First-principles data

formula, space group, system, functional, remark, result, lab value
orthorhombic ZnSr2P2, Ibam, -, PBE+D3, -, cell volume per atom 24.6 Å^3/atom, -
monoclinic GaInNSb, Cm, -, r²SCAN, doubtful, N(E) within ~0.2 eV of EF 0.236 states/eV per atom, -
orthorhombic MgSiN2, Pna21, under uniaxial strain of +2.4% in the [010] direction, HSE03, -, theoretical min. direct gap 5.583 eV, "MgSiN2 (Pna21): smallest direct gap = 6.35 eV (film, optical transmittance)"
hexagonal Pb4InAl3Na8, P-6m2, -, PET-MAD-S 1.6 (machine-learned potential), -, cell volume per atom 28.2 Å^3/atom, -
V3NiC3, Cmcm, -, PBE, -, lattice constant a 3.042 Å; lattice parameter b 7.903 Å; lattice constant c 10.17 Å, -
rock-salt BaTe, Fm-3m, under uniaxial strain of +2.4% in the [001] direction, r²SCAN, -, cell volume per atom 45.3 Å^3/atom, unstrained BaTe (Fm-3m): volume = 42.62 Å³/atom (diffraction)
trigonal Cd2CaP2, P-3m1, at p = 1.5 GPa, HSE06, -, theoretical min. direct gap 1.743 eV, "Cd2CaP2 (P-3m1) at ambient pressure: band gap = 1.58 eV (powder, photoluminescence)"
cubic Ir2MgO4, Fd-3m, +3% biaxial strain parallel to (001), PBEsol, -, cell volume per atom 11.7 Å^3/atom, -
rhombohedral AgSbTeSe, R3m, using the AuSbTeSe cell parameters, r²SCAN, doubtful, N(E) within ~0.2 eV of EF 0.099 states/eV per atom, -
monoclinic Ni3PtGeSi3, Pm, -, PBEsol, -, "lattice constant a 5.234 Å; lattice parameter b 3.448 Å; lattice constant c 5.741 Å; ρ 8.463 g/cm³; avg. NN distance rNN 2.320 Å; ∠(a, c) of the conventional cell 90.16 deg", -
cubic Rh3GdB, Pm-3m, shear strain of +1.5% between the [110] and [001] directions, r²SCAN, -, N(E) within ~0.2 eV of EF 0.467 states/eV per atom; DOS spin polarization near EF 17.63 %; highest spin magnetic moment among all atomic sites 6.837 μB; strain energy Es 0.765 meV per atom; shearing stress 1.099 GPa, -
rhombohedral Ca2F3Cl, R3m, at p = 2 GPa, PBE, doubtful, mh* (harmonic average over directions) 1.990 m0, -
PtZrS4, -, "ultrathin sheet, uniaxially strained in-plane by +1%, normal to a shortest lattice vector", GFN1-xTB (tight binding), without LO-TO splitting, maximum zone-center phonon frequency (no LO-TO splitting) 308 cm-1, -
monoclinic NbLiO3, C2/m, +1% biaxial strain parallel to (001), MACE-MPA-0+D3(BJ) (machine-learned potential), -, cell volume per atom 12.2 Å^3/atom, "unstrained NbLiO3 (R3c): volume = 10.61 Å³/atom (293 K, diffraction)"
AlSb, -, -3.6% biaxial strain parallel to (001), LDA, -, theoretical electronic band gap 0.79 eV, unstrained AlSb (F-43m): band gap = 1.6 eV (300 K)
orthorhombic Pb2SbVO6, Amm2, under uniaxial strain of +2% in the [010] direction, HSE06, -, theoretical electronic band gap 0.00 eV, -
MgAl, R-3m, "-3% uniaxial strain along [1-100], other dimensions held", PBEsol, -, lowest optical phonon frequency at Γ (imaginary shown as negative) 153.5 cm-1, -
cubic BiRb3, -, under uniaxial strain of -1.6% in the [110] direction, r²SCAN, -, ρ 4.262 g/cm³; avg. NN distance rNN 3.878 Å; distance from rubidium to the closest atom in its first coordination shell 3.877 Å; maximum first-shell bond length around rubidium 3.905 Å; strain averaged over the two transverse directions 0.496 %, "unstrained BiRb3 (cubic, Fm-3m): density = 4.27 g/cm³ (X-ray density)"
TaNb2C3, Immm, -, PBE, -, N(E) within ~0.2 eV of EF 0.336 states/eV per atom, -
orthorhombic AlCu2Ni, Cmmm, +3% biaxial strain parallel to (010), PBE, -, lattice constant a 5.237 Å; lattice parameter b 6.736 Å; lattice constant c 2.797 Å; ρ 7.160 g/cm³; avg. NN distance rNN 2.551 Å; distance from aluminum to the closest atom in its first coordination shell 2.551 Å, -
RuNiSi4, R-3m, -, MACE-MPA-0 (machine-learned potential), -, lowest optical phonon frequency at Γ (imaginary shown as negative) 59.23 cm-1, -
rhombohedral Ru3Mn, R-3m, -, PET-OMat-S (machine-learned potential), not the ground state; without LO-TO splitting, maximum zone-center phonon frequency (no LO-TO splitting) 241 cm-1, -
trigonal Ga3NPAs, P3m1, -, PBEsol, -, elastic-constant Debye temperature TD 374.7 K, -
trigonal ordered Zr0.5Ti0.5S2, P-3m1, -, PBE+D3(BJ), -, lattice constant a 3.509 Å; lattice constant c 11.22 Å; ρ 3.709 g/cm³; avg. NN distance rNN 2.488 Å; distance from sulfur to the closest atom in its first coordination shell 2.443 Å; maximum first-shell bond length around sulfur 2.532 Å, -
monoclinic In2Ga2SbBi3, Pm, -, MACE-MPA-0 (machine-learned potential), -, lowest optical phonon frequency at Γ (imaginary shown as negative) 31.65 cm-1, -
orthorhombic ZrHf2Lu, Pmm2, -, LDA, -, cell volume per atom 22.0 Å^3/atom, -
corundum-type In2O3, R-3c, under uniaxial strain of -3% in the [0001] direction, PBE, -, mh* (harmonic average over directions) 2.683 m0, -
InGa2N3, I-4m2, -2% uniaxial strain along [001], PBEsol, -, lowest optical phonon frequency at Γ (imaginary shown as negative) 124.0 cm-1, -
trigonal GaLaTe3, P3m1, -, PBE+D3(BJ), -, me* 0.67 m0, -
WSTe, R3m, at 2 GPa, rev-vdW-DF2, -, cell volume per atom 20.9 Å^3/atom, -
ZrTaSi2, Pmm2, at 2.5 GPa, r²SCAN, -, cell volume per atom 16.5 Å^3/atom, -
Cd3Zn5S5Se3, Cm, -, SevenNet-0 (machine-learned potential), without LO-TO splitting, maximum zone-center phonon frequency (no LO-TO splitting) 284 cm-1, -